| crystal | space group | system | functional | volume [Å^3/atom] | observed |
|---|---|---|---|---|---|
| monoclinic ordered Ge1.5Si1.5N4 | C2 | - | DFT (PBE) | 10.8 | - |
| tetragonal RuZrSr3O7 | I4mm | - | SevenNet-0 (machine-learned potential) | 14.6 | - |
| tetragonal SiSH2 | P4/mmm | - | DFT (PBE) | 12.5 | - |
| trigonal SnSi2Ge3 | P3m1 | +2.4% uniaxial strain along [1-100] | DFT (PBEsol) | 24.0 | - |
| rhombohedral Ir2Mn15Ho2 | R-3m | - | DFT (PBE) | 13.6 | - |
| orthorhombic WTa | Cmmm | -3% uniaxial strain along [100] | RPBE | 17.1 | - |
| cubic CoRuLa2O6 | Fm-3m | - | DFT-LDA | 11.3 | - |
| sphalerite-type CdTe | - | -1% biaxial strain in the (111) plane | DFT (r2SCAN) | 34.8 | unstrained CdTe (F-43m): volume = 34.01 Å³/atom (diffraction) |
| NbPtS2Se2 | P3m1 | - | r²SCAN+D3(BJ) | 20.6 | - |
| rhombohedral B2NP | R3m | - | PW91 | 9.0 | - |
| tetragonal ordered ScVGe0.5Si0.5 | P4mm | +1% uniaxial strain along [100] | DFT (PBE) | 16.9 | - |
| rhombohedral Al4NPSb2 | R3m | - | optB88-vdW | 22.5 | - |
| O-form P2O5 | - | - | DFT (PBEsol) | 12.9 | volume = 12.45 Å³/atom (diffraction) |
| orthorhombic ZrSi3C2Ge2 | Pmm2 | - | DFT (PBEsol) | 15.9 | - |
| layered perovskite MnK2F4 | - | - | DFT (PBE) | 17.1 | - |
| Sr3SnZr2O9 | Cmmm | at 12 GPa | r²SCAN+rVV10 | 13.1 | - |
| ScCu2 | I4/mmm | +0.8% biaxial strain in the (001) plane | DFT (PBE) | 15.5 | - |
| trigonal NiCrTe2 | P-3m1 | -3% uniaxial strain along [11-20] | DFT (PBEsol) | 18.7 | - |
| SiC3 | Imm2 | +3% uniaxial strain along [100] | PET-OMat-S (machine-learned potential) | 8.3 | - |
| monoclinic Co3Rh3ScP4 | Pm | -2.4% uniaxial strain along [010] | DFT (PBEsol) | 12.3 | - |
| rhombohedral ordered Sc0.5Ga0.5N | R-3m | - | DFT (r2SCAN) | 10.4 | - |
| monoclinic Pt3CoZr4Si4 | Pm | - | SevenNet-l3i5 (machine-learned potential) | 16.2 | - |
| tetragonal ZnCaRb2F6 | P4/mmm | - | PET-MAD-S 1.6 (machine-learned potential) | 15.8 | - |
| monoclinic SnGe6SeTe6 | Cm | +4.5% uniaxial strain along [100] | DFT (PBE) | 29.1 | - |